When rhombohedral tricesium arsenide (Cs₃As) (R3̄, no. 148) is calculated with r2SCAN+rVV10, the density is 2.11 g/cm³, the energy above competing phases is 146 meV/atom, the cohesive energy is 1.67 eV/atom and the states at Fermi level is 0.26 per eV per atom. As measured, Rh2Te (phase not stated) has a band gap of 0 eV (a metal, no gap). We ran PBE on cubic Rh₂Te (Fm3̄m, no. 225) and found that its calculated band gap is 0.00 eV. We ran r2SCAN+rVV10 on trigonal Eu₂CuZnSn₂ (P3m1, no. 156) and found that its shear modulus is 34 GPa and its Young's modulus is 84 GPa. We ran r2SCAN+rVV10 on trigonal GST225 (Ge₂Sb₂Te₅) (P3m1, no. 156) and found that its magnetic moment is 0.00 μB/atom. When hexagonal Zr₃Cr₂Ga₃ (P6₃/mcm, no. 193) is calculated with PBEsol, the largest atomic moment is 1.91 μB, the magnetisation is 0.00 T, the size of the spin polarisation at Fermi level is 0.0 % and the lead of parallel spins over the best other order is -71 meV per magnetic atom. When orthorhombic NbCuGa (Cmcm, no. 63) is calculated with r2SCAN, the volume is 14.3 Å³/atom. We ran r2SCAN on rhombohedral ScVC₂ (R3̄m, no. 166) and found that its magnetic moment is 0.00 μB/atom. Experiment gives I (Cmce) a volume of 42.63 Å³/atom (diffraction). When orthorhombic elemental iodine (I) (Immm, no. 71) is calculated with PBE, the volume is 51.2 Å³/atom.